Simulation summary

With HSE06, we obtain for KSnSb (space group P63mc) a calculated least direct gap of 0.78 eV.

Calculations on Al$_4$GeC$_4$ (space group P6$_3$mc) with HSE06 yield a calculated least direct gap of 2.43 eV and a calculated band gap with spin-orbit coupling of 1.62 eV.

With r2SCAN+U, we obtain for Li$_3$Ni$_4$SbO$_8$ (space group P$\bar{1}$) a calculated least direct gap of 2.99 eV and a calculated band gap with spin-orbit coupling of 2.97 eV.

Calculations on Be$_2$Si$_2$SbP$_3$ (space group C2) with HSE06 yield a calculated least direct gap of 1.47 eV and a calculated band gap with spin-orbit coupling of 1.31 eV.

Calculations on m-lithium metazirconate with HSE06 yield a calculated least direct gap of 5.52 eV and a calculated band gap with spin-orbit coupling of 5.51 eV. In the lab, it shows a smallest direct gap of 5.5 eV (powder, UV-vis diffuse reflectance).

Calculations on MgPSe2S (space group C2/m) with HSE06 yield a calculated least direct gap of 3.15 eV and a calculated band gap with spin-orbit coupling of 3.11 eV.

With HSE06, we obtain for C$_6$H$_5$O$_4$N$_2$F (space group P2$_1$/c) a calculated least direct gap of 4.54 eV.

With HSE06, we obtain for CuMg$_2$InS$_4$ (space group Pmn2$_1$) a calculated least direct gap of 2.46 eV.

With HSE06+D3, we obtain for Ba(AsF6)2 (space group P-4m2) a calculated least direct gap of 8.30 eV, a calculated band gap with spin-orbit coupling of 8.29 eV, a density of 3.46 g/cm³ and an energy above competing phases of 13 meV/atom.

With HSE06, we obtain for Ga$_4$SnSb$_2$Se (space group I$\bar{4}$) a calculated least direct gap of 0.44 eV and a calculated band gap with spin-orbit coupling of 0.24 eV.

Calculations on InSe (space group P-3m1) with HSE06 yield a calculated least direct gap of 0.99 eV and a calculated band gap with spin-orbit coupling of 0.96 eV. Measurements on InSe (phase not stated) find a band gap of 1.23 eV (single crystal, 298 K, indirect). Measurements on InSe (rhombohedral, R3m) find a smallest direct gap of 1.35 eV.

With HSE06, we obtain for SrZrO$_3$ (strontium zirconium oxide) (space group Cmcm) a calculated least direct gap of 5.13 eV.

Calculations on MgHgSnSe4 (space group I-4) with HSE06 yield a calculated least direct gap of 1.70 eV and a calculated band gap with spin-orbit coupling of 1.57 eV.

With HSE06, we obtain for Na$_2$MgBr$_4$ (space group Pbam) a calculated least direct gap of 5.17 eV.

With HSE06, we obtain for Ba$_2$Ta$_2$O$_7$ (space group Cmcm) a calculated least direct gap of 4.50 eV, a calculated band gap with spin-orbit coupling of 4.44 eV, a density of 7.61 g/cm³ and an energy above competing phases of 5 meV/atom.

Calculations on Sc$_2$Zr$_5$O$_{13}$ (space group R3) with HSE06 yield a calculated least direct gap of 5.61 eV, a calculated band gap with spin-orbit coupling of 5.50 eV, a density of 5.50 g/cm³ and an energy above competing phases of 40 meV/atom. As measured, Sc2Zr5O13 (R-3) has a density of 5420 kg/m³.

With r²SCAN, we obtain for orthorhombic perovskite cadmium hafnate a calculated least direct gap of 3.10 eV.

Calculations on CaO (calcia) with HSE06 yield a calculated least direct gap of 5.73 eV. In the lab, CaO (Fm-3m) shows a smallest direct gap of 6.88 eV (NaCl type, single crystal, 2 K, direct gap at X point).

Calculations on Nd$_2$W$_3$O$_{12}$ (neodymium(III) tungstate) (space group C2/c) with HSE06 (remark: 4f levels left out) yield a calculated least direct gap of 5.36 eV and a calculated band gap with spin-orbit coupling of 5.23 eV.

With r2SCAN+rVV10, we obtain for matlockite-type barium fluoride bromide (no spin) a calculated least direct gap of 5.33 eV. Experimentally, BaBrF (P4/nmm) has a band gap of 8.3 eV (excitation spectrum threshold).

Calculations on CaIn$_2$O$_4$ (calcium indium oxide) (space group Pnma) with HSE06 yield a calculated least direct gap of 3.58 eV, a calculated band gap with spin-orbit coupling of 3.57 eV, a density of 6.31 g/cm³ and an energy above competing phases of 9 meV/atom. As measured, it has a band gap of 3.88 eV (orthorhombic, powder, diffuse reflectance) and a band gap of 3.2 eV (powder, approximate, RuO2-loaded photocatalyst).

Calculations on Mg$_3$ZnS$_4$ (space group P$\bar{4}$3m) with HSE06 yield a calculated least direct gap of 4.15 eV.

With HSE06, we obtain for Cd$_7$P$_{10}$ (space group Fdd2) a calculated least direct gap of 1.87 eV.

Calculations on PrAuTe$_2$ (space group Pbcm) with HSE06 (remark: 4f levels left out) yield a calculated least direct gap of 1.18 eV and a calculated band gap with spin-orbit coupling of 0.95 eV.

With HSE06, we obtain for Y$_3$InO$_6$ (space group R$\bar{3}$) a calculated least direct gap of 5.42 eV. In the lab, Y1.5In0.5O3 (alloy, Ia-3) shows a band gap of 4.7 eV (film, UV-vis transmission).

With HSE06, we obtain for SrTa$_2$O$_6$ (strontium metatantalate) (space group Pm$\bar{3}$) a calculated least direct gap of 3.58 eV and a calculated band gap with spin-orbit coupling of 3.46 eV. Experimentally, SrTa2O6 (orthorhombic, Pnma) has a band gap of 4.4 eV. Experimentally, SrTa2O6 (phase not stated) has a band gap of 4.4 eV (powder).

With HSE06, we obtain for Sr4Al6WO16 (space group I-43m) a calculated least direct gap of 5.22 eV and a calculated band gap with spin-orbit coupling of 5.22 eV.

Calculations on CdGa$_4$Sb$_4$Te (space group R3m) with HSE06+D3 yield a calculated least direct gap of 0.94 eV, a calculated band gap with spin-orbit coupling of 0.69 eV, a density of 5.82 g/cm³ and an energy above competing phases of 22 meV/atom. Experiment gives CdGa4Sb4Te (alloy, F-43m) a band gap of 0.8 eV (300 K, handbook value).

With HSE06, we obtain for Bi$_2$GeSe$_4$ (space group R3m) a calculated least direct gap of 0.43 eV and a calculated band gap with spin-orbit coupling of 0.00 eV.

Calculations on MgCd$_3$S$_4$ (space group P$\bar{4}$3m) with r²SCAN yield a calculated least direct gap of 2.11 eV.

With HSE06, we obtain for Sn$_3$GeO$_8$ (space group Immm) a calculated least direct gap of 2.97 eV, a calculated band gap with spin-orbit coupling of 2.97 eV, a density of 6.80 g/cm³ and an energy above competing phases of 35 meV/atom.

Calculations on CaNb$_2$O$_4$ (space group Pbcm) with HSE06 yield a calculated least direct gap of 2.38 eV, a calculated band gap with spin-orbit coupling of 2.07 eV, a density of 5.53 g/cm³ and an energy above competing phases of -95 meV/atom.